Computed values

| Crystal | Symmetry | System | observed | Theory | Remark | Result |
|---|---|---|---|---|---|---|
| 9R perovskite BaSiO3 | - | +1.5% biaxial strain in the (0001) plane | - | CHGNet 0.3.0 (machine-learned potential) | - | E(ε) − E(0) 4.597 meV/atom; average in-plane stress (tensile positive) 3.988 GPa |
| ZnCl2 | - | sheet, +1.5% biaxial strain in its plane | - | PBEsol+U | - | computed lowest direct band-gap energy E_dir 5.003 eV |
| hexagonal CsLuTe2 (cesium lutetium telluride) | No. 194 | - | - | DFT (r2SCAN) | - | computed E_gap 1.70 eV |
| rhombohedral intermetallic Mg4Au3Al | No. 166 | - | - | DFT (r2SCAN) | - | atomic volume 17.7 A^3/atom |
| trigonal RuGe4 (ruthenium germanide) | No. 152 | - | - | SevenNet-0 (machine-learned potential) | - | K0 93 GPa |
| monoclinic Rb3NaAu2As2 (rubidium sodium gold arsenide) | No. 6 | - | - | hybrid DFT (HSE06) | - | computed E_gap 1.30 eV |
| orthorhombic intermetallic CaYAg2Ga4 | No. 38 | -3% uniaxial strain along [100] | - | DFT (PBEsol) | - | density of states N(E) averaged over approximately EF ± 0.2 eV 0.301 states/eV per atom; E(ε) − E(0) 5.930 meV/atom; uniaxial normal stress (compression negative) -3.188 GPa |
| tetragonal intermetallic Co3Ir4 | No. 139 | - | - | MACE-MPA-0 (machine-learned potential) | - | elastic constant C44 190.5 GPa; Poisson's ratio (Hill) 0.268; polycrystalline longitudinal sound velocity 5.479 km/s; aggregate shear-wave velocity VS 3.086 km/s; Debye temperature derived from elastic moduli 433.1 K |
| VMo3SSe7 | P3m1 | - | - | rVV10 | - | atomic volume 20.9 A^3/atom |
| tetragonal Cu8SnGe (copper tin germanide) | No. 89 | +1% uniaxial strain along [110] | - | hybrid DFT (HSE06) | - | atomic volume 14.6 A^3/atom |
| orthorhombic CsPbBr3 | Pnma | - | volume 39.66 Å³/atom (293 K, diffraction) | MACE-MPA-0 (machine-learned potential) | - | atomic volume 40.8 A^3/atom |
| Na2CuSnCl6 | R3 | - | - | hybrid DFT (HSE06) | - | density of states N(E) averaged over approximately EF ± 0.2 eV 0.161 states/eV per atom |
| trigonal ZrVN2 (zirconium vanadium nitride) | No. 156 | +2% biaxial strain in the (0001) plane, other dimensions held | - | DFT (r2SCAN) | - | ⟨dNN⟩ 2.188 Å; shortest Zr–neighbor distance in the first coordination shell 2.239 Å; longest center-to-vertex distance in the Zr coordination polyhedron 2.297 Å |
| triclinic C4H8N10O8 | No. 2 | -1.5% biaxial strain in the (001) plane | unstrained C4H8N10O8 (P-1): volume 9.79 Å³/atom (296 K, diffraction) | rVV10 | - | atomic volume 9.5 A^3/atom |
| tetragonal intermetallic WIr2Ga | No. 123 | - | - | MACE-MPA-0 (machine-learned potential) | - | K0 285 GPa |
| orthorhombic Hf2B3C | No. 44 | -1% uniaxial strain along [010] | - | DFT (r2SCAN) | - | unit-cell parameter a 3.052 Å; length of lattice vector b 7.092 Å; c-axis length 5.273 Å; density 11.68 g/cm3; ⟨dNN⟩ 1.980 Å; shortest B–neighbor distance in the first coordination shell 1.693 Å |
| CrSi2-type WAl2 | - | - | - | DFT (r2SCAN) | - | density of states N(E) averaged over approximately EF ± 0.2 eV 0.697 states/eV per atom |
| NiNb2O6 | Cmmm | - | NiNb2O6 (Pbcn): volume 11.09 Å³/atom (diffraction) | MACE-MPA-0 (machine-learned potential) | not the ground state | atomic volume 11.9 A^3/atom |
| orthorhombic CCl2F3I | No. 64 | +2.4% uniaxial strain along [001] | - | r2SCAN+D3(BJ) | - | harmonic average of the effective mass of holes over crystal directions 1.385 m0; E(ε) − E(0) 0.383 meV/atom; uniaxial normal stress (compression negative) 0.242 GPa |
| monoclinic Tl2BaCd2Se4 (thallium barium cadmium selenide) | No. 12 | on the lattice of Cs2BaCd2Se4 | - | B3LYP | - | computed E_gap 2.72 eV |
| monoclinic AgHgPS2O2 | No. 5 | - | - | DFT (PBEsol) | without LO-TO splitting | maximum zone-center phonon frequency (no LO-TO splitting) 1082 cm⁻¹ |
| RhPd4Zn5 | P4/mmm | +2% uniaxial strain along [001] | - | DFT (PBEsol) | - | density of states N(E) averaged over approximately EF ± 0.2 eV 0.314 states/eV per atom; E(ε) − E(0) 2.227 meV/atom; uniaxial normal stress (compression negative) 2.338 GPa |
| tetragonal MgIn2Se4 (magnesium indium selenide) | No. 82 | - | - | DFT-LDA | doubtful: it includes the strain energy of another functional's geometry | total energy with respect to the R-3m structure 13.84 meV/atom |
| MgPd3Cu2 | P-3m1 | - | - | r2SCAN-L | - | reflectance R at λ = 589 nm 63.24 %; refractive index n (λ = 589 nm) 2.224; imaginary refractive index (589 nm) 3.716; refractive index n (λ = 193 nm) 0.968; imaginary refractive index (193 nm) 1.317 |
| triclinic C4H5BrClN3 | No. 2 | +3% biaxial strain in the (001) plane | - | r2SCAN+D3(BJ) | doubtful | effective mass of electrons 3.41 m0 |
| monoclinic C10H6B2F4N4 | No. 12 | - | - | DFT-LDA | doubtful | harmonic average of the effective mass of holes over crystal directions 2.142 m0 |
| trigonal intermetallic Co2AgAl3 | No. 156 | - | - | EAM (force field) | - | lowest Γ-point phonon frequency excluding acoustic modes (imaginary reported as negative) 59.49 cm⁻¹ |
| rhombohedral Sn2Te3 (tin telluride) | No. 166 | - | - | PET-OMat-S (machine-learned potential) | doubtful: it includes the strain energy of another functional's geometry | ΔEf -0.17 eV per atom |
| triclinic intermetallic Cu4Al5 | No. 2 | - | - | hybrid DFT (HSE06) | - | computed E_gap 0.00 eV |
| tetragonal Ga4P3Bi | No. 121 | - | - | DFT (r2SCAN) | - | absorption edge at α = 10 μm⁻¹ 1.996 eV; reflectance R at λ = 589 nm 40.34 %; refractive index n (λ = 589 nm) 4.364; imaginary refractive index (589 nm) 0.697; refractive index n (λ = 193 nm) 1.392; imaginary refractive index (193 nm) 2.662 |
| trigonal VPt2S6 (vanadium platinum sulfide) | No. 164 | at 4 GPa | - | rev-vdW-DF2 | - | density of states N(E) averaged over approximately EF ± 0.2 eV 0.300 states/eV per atom; spin polarization P close to the Fermi level 67.64 %; maximum atom-resolved spin moment 1.244 μB; E_MCA (positive: easy axis, negative: easy plane) 0.018 meV/atom; MAE density (easy axis if positive) 0.167 MJ/m³; M_orb for the most magnetic atomic species -0.027 μB |
| C12H4P2Se2 | P-1 | - | - | DFT-LDA | doubtful | effective mass of electrons 1.66 m0 |